PBE+D3(BJ) gives Ge₃S₅Se (#156) a ΔH_f of -0.30 eV atom⁻¹.

vdW-DF-cx predicts that Au₂PbP₂ (#63) (+1.5% (001) biaxial strain, out-of-plane dimension fixed) has a near-Fermi-level density of states (DOS, window half-width ≈ 0.2 eV) of 0.346 states/eV per atom, a strain energy E_s of 6.063 meV per atom and an average in-plane stress (tensile positive) of 2.936 GPa.

PBE+D3(BJ) predicts that SbB₂As₃ (#187) has a ΔH_f of 0.42 eV atom⁻¹.

rVV10 predicts that orthorhombic PdSe₂ has an elastic-constant Debye temperature T_D of 185.9 K.

GGA-PBE predicts that GeTiSe₄ (#65) has a near-Fermi-level density of states (DOS, window half-width ≈ 0.2 eV) of 0.425 states/eV per atom.

GGA-PBEsol predicts that FeB (#63) has a mass density of 7.139 g/cm³, an average nearest-neighbor distance of 1.964 Å, a lattice constant a of 2.840 Å, a lattice parameter b of 7.399 Å, a c of 2.951 Å and a Fe-site bond length averaged over the 7 nearest neighbours of 2.116 Å. Experimentally, it has a = 2.951, b = 7.564, c = 2.953 Å (powder, X-ray diffraction, on the paper's own axes). Experimentally, FeB (Pnma) has a density of 6.75 g/cm³.

GGA-PBE gives Ho₁₈Co₅Sn₄ (#6) a cell volume per atom of 25.4 Å^3/atom.

r²SCAN predicts that a 2D sheet of Mg₂SiSe₆S (remark: doubtful) has an ionization potential (IP) of 6.28 eV.

r2SCAN+rVV10 gives CdSnO₂ (#99) (P = 1 GPa) an electron effective mass m* of 0.33 m0.

revTPSS predicts that Ba2ScTaO6 (P4/mmm) has a theoretical bandgap energy of 1.11 eV. In the lab, Ba2ScTaO6 (Fm-3m) shows a band gap of 4.66 eV (powder, diffuse reflectance).

LDA gives Pb₂ZrTiO₆ (#107) (remark: doubtful: it includes the strain energy of another functional's geometry) a ΔH_f of -2.70 eV atom⁻¹.

GGA-PBEsol gives Pb₂FeTaO₆ (#225) (uniaxially strained by +3% along [111], zero transverse strain) (remark: not the ground state) a maximum local spin moment of 4.007 Bohr magnetons and a longitudinal stress in uniaxial tension (+) or compression (−) of 7.785 GPa. In the lab, unstrained Pb2FeTaO6 (alloy, R3m) shows an ordered moment of 3.08 μB (for Fe, 10 K, neutron powder diffraction).

GGA-PBEsol gives AuCuP (P4/nmm) a theoretical bandgap energy of 0.00 eV.

GGA-PBEsol predicts that cubic TaC has a cell volume per atom of 11.0 Å^3/atom. In experiments on TaC (Fm-3m), the volume is 11.04 Å³/atom (diffraction).

SCAN predicts that Hf2TiO6 (P-3m1) has an electron effective mass m* of 2.21 m0.

GGA-PBEsol gives TiNbC₂ (#123) a cell volume per atom of 10.5 Å^3/atom.

GGA-PBE gives Na2TiMoO6 (R3) a cell volume per atom of 11.8 Å^3/atom.

GGA-PBEsol gives NiAs-type TiAs (-0.8% (0001) biaxial strain) a near-Fermi-level density of states (DOS, window half-width ≈ 0.2 eV) of 0.809 states/eV per atom, a mean Fermi velocity ⟨v_F⟩ of 3.035 10⁵ m/s, a strain energy E_s of 1.440 meV per atom and an average in-plane stress (tensile positive) of -0.978 GPa.

r²SCAN gives zinc blende ZnS (#216) a cell volume per atom of 19.4 Å^3/atom. Experimentally, it has a volume of 20.51 Å³/atom (diffraction).

LDA predicts that Cu₂TiSnO₆ (#146) has a theoretical bandgap energy of 0.00 eV.

GGA-PBEsol gives BiVO₄ (#125) (uniaxial [100] strain of +1.6%) a strain energy E_s of 1.063 meV per atom and a longitudinal stress in uniaxial tension (+) or compression (−) of 1.706 GPa.

GGA-PBEsol predicts that ZnSiCS (#156) (at the lattice parameters of CdSiCS) has an electron effective mass m* of 0.16 m0.

PBEsol+SOC predicts that δ-TiH₂ (#225) has a cell volume per atom of 7.0 Å^3/atom. In the lab, it shows a volume of 7.42 Å³/atom (diffraction).

SevenNet-l3i5 (machine-learned potential) predicts that a 2D sheet of Bi₂Se₃ has a ΔH_f of -0.39 eV atom⁻¹.

r²SCAN gives HfSiO₄ (#65) a cell volume per atom of 10.1 Å^3/atom. Experiment gives HfSiO4 (I41/amd) a volume of 10.73 Å³/atom (diffraction).

GGA-PBE gives GeZrO₄ (#115) (remark: doubtful) a harmonic average of the effective mass of holes over crystal directions of 1.633 m0.

GGA-PBE gives Ca₂BiTaO₆ (#123) a near-Fermi-level density of states (DOS, window half-width ≈ 0.2 eV) of 0.100 states/eV per atom.

r²SCAN predicts that Ge₃Si₃N₈ (#166) has a theoretical direct gap E_g,dir of 3.332 eV.

PET-OMat-S (machine-learned potential) gives Al₅GaN₆ (#157) a ΔH_f of -1.31 eV atom⁻¹.

GGA-PBEsol predicts that Co2GeSi (P21) (+2% uniaxial strain along [100]) has a cell volume per atom of 11.3 Å^3/atom.

r²SCAN predicts that W₂Mn₃Si (#194) (NM calculation) (remark: doubtful: it includes the strain energy of another functional's geometry) has an energy relative to the FM-initialized state of 322.0 meV per Mn atom.

GGA-PBE gives In6GaAlN8 (P3m1) a harmonic average of the effective mass of holes over crystal directions of 0.159 m0.